Formula & Symmetry & Case & Method & Bulk modulus [GPa] & experimental value \\
\hline
BaSrTi2O6 & Fm-3m & - & MACE-MPA-0 (machine-learned potential) & 174 & - \\
RbGeBr2I & P4/mmm & - & PBE+D3(BJ) & 24 & - \\
K2TaSbO6 & Fm-3m & - & MACE-MPA-0 (machine-learned potential) & 151 & - \\
Fe4Pt & I4/mmm & - & PET-OMat-S (machine-learned potential) & 169 & - \\
CsKTe & F-43m & using the CsKSe cell parameters & PET-OMAD-S+D3(BJ) (machine-learned potential) & 29 & - \\
Ti4Al3C6 & P63/mmc & - & MACE-MPA-0 (machine-learned potential) & 227 & - \\
MnCoS & F-43m & - & PBEsol & 162 & - \\
Li2TeO3 & Cc & - & MACE-MPA-0 (machine-learned potential) & 49 & - \\
FeNiGe2 & Pmc21 & - & PET-OMat-S (machine-learned potential) & 131 & - \\
WMoO6 & P21/m & - & rVV10 & 65 & - \\
PbCl2-type BaCl2 & - & - & LDA & 43 & bulk modulus 47.2 GPa \\
rock salt InN & Fm-3m & using the ScN cell parameters & MACE-MPA-0 (machine-learned potential) & 321 & unstrained InN (Fm-3m): bulk modulus 170 GPa \\
ZrTiSiGe & Pm & - & MACE-MPA-0 (machine-learned potential) & 146 & - \\
KGdCo2O6 & P4/mmm & - & MACE-MPA-0 (machine-learned potential) & 145 & - \\
NiAg4 & C2/m & - & EAM (force field) & 116 & - \\
CoPtGeSi & P4mm & - & PET-OMat-S (machine-learned potential) & 174 & - \\
ZrPtS2Se2 & P2/m & - & PBE+D3(BJ) & 39 & - \\
Y2GeHfO7 & Cm & - & r2SCAN & 116 & - \\
CsCl-type CdLa & Pm-3m & - & PBEsol & 50 & - \\
L12 Pt3In & Pm-3m & - & PBE & 197 & - \\
GeBrI & P3m1 & - & rev-vdW-DF2 & 18 & - \\
SnGe2C3 & Cm & - & PET-MAD-S 1.6 (machine-learned potential) & 163 & - \\
zinc-blende GaAs & F-43m & - & PBE & 61 & bulk modulus 76.9 GPa \\
löllingite-type RuAs2 & - & - & PET-OMAD-S+D3(BJ) (machine-learned potential) & 163 & - \\